Calculated properties

compound	space group	case	method	remark	ionization energy [eV]	expt.
orthorhombic ordered Ga0.8Al0.2Sb (100)	No. 44	4.4 Å thick	PBE	-	4.90	-
YNbO4	P2/c	(001) surface, 10.5 Å film	HSE06@PBE	-	8.40	-
rhombohedral boron nitride	-	two-dimensional structure, 3-layer-thick film	rev-vdW-DF2	doubtful	5.77	-
orthorhombic ordered In0.5Ga0.5P0.5As0.5 (100)	No. 31	6.2 Å thick	LDA	-	5.32	-
orthorhombic Ga3P2As (010)	No. 44	17.8 Å thick	PBE	-	5.09	-
Al2AsBi	P3m1	(11-20) surface, 8.5 Å film	PBE	-	4.71	-
monoclinic NbCoO4 (100)	No. 12	5.8 Å thick	BLYP	-	6.72	-
MoAsF	R3m	sheet, 3 layers	LDA	doubtful	5.98	-
wurtzite Si0.5Ge0.5 (11-20)	-	11.9-Å-thick slab passivated with hydrogen	r2SCAN	-	4.60	-
HfS2 (hafnium disulphide)	-	neutral vacant Hf site in a sheet, periodic cell with 36 atoms	PBE	-	6.43	-
rhombohedral MgGaAlO4 (11-20)	No. 160	4.7 Å thick	PBEsol	-	6.50	-
orthorhombic germanium monoselenide	-	two-dimensional structure, 1L	HSE06@PBE	-	4.73	GeSe (orthorhombic (GeS-type, Pnma)): ionisation energy = 5.47 eV (photoemission)
trigonal Ga3As2Sb (11-20)	No. 156	6.3 Å thick	AM05	-	4.79	-
CaO (calcia)	-	(001) face, 14.2 Å thick	PBE+D4	-	4.01	-
tetragonal zirconium oxide (100)	-	5.4 Å thick	PBE	-	4.93	-
tetragonal ordered CdS0.4Se0.4Te0.2 (100)	No. 119	8.6 Å thick	PBEsol	-	5.42	-
Sc3SbAs2Se3Te6	-	sheet	HSEsol	doubtful	6.22	-
β-germanium(IV) nitride (0001)	No. 176	6.2 Å thick	PBE	-	6.23	-
trigonal PtS2 (platinum(IV) sulfide)	No. 164	two-dimensional structure, 2-layer-thick film	r2SCAN+rVV10	-	5.76	-
rhombohedral ordered GaP0.2As0.8 (11-20)	No. 160	8.1 Å thick	PBE	-	5.03	-
tetragonal ordered PbS0.5Se0.5 (110)	No. 123	12.0 Å thick	PBEsol	-	4.42	-
monoclinic BiS2 (bismuth disulfide)	No. 12	(001) face, 22.0 Å thick	PBE0@PBE	-	5.84	-
rhombohedral ordered ZnS0.2Se0.4Te0.4 (11-20)	No. 160	8.1 Å thick	PBEsol	-	5.46	-
AlN (aluminum nitride)	-	neutral vacant N site in a sheet, periodic cell with 32 atoms	r2SCAN	-	3.00	-
SnGe	F-43m	(110) surface, 8.6 Å film, hydrogen-capped	PBEsol	-	4.47	-
monoclinic ordered W0.5Mo0.5Te2	No. 8	two-dimensional structure, 1L	r2SCAN+rVV10	-	4.98	-
Li2Te	-	(111) film, about 11 Å thick, with In for the outermost Li	PBE	-	4.44	-
trigonal CuInS2 (copper indium sulfide)	No. 156	(11-20) face, 5.9 Å thick	SCAN	-	5.17	CuInS2 (I-42d): ionisation energy = 5.05 eV
trigonal GaIn2As2Sb (11-20)	No. 156	4.4 Å thick	LDA	-	5.24	-
WMoS4	Cm	sheet, 1 layer	HSE06@PBE	-	5.99	-
rhombohedral ordered Ge0.25Si0.75 (11-20)	No. 160	3.9-Å-thick slab passivated with hydrogen	HSE06@PBE	-	5.44	-
monoclinic ordered Cd0.75Zn0.25S0.5Se0.5 (010)	No. 8	6.2 Å thick	LDA	-	6.08	-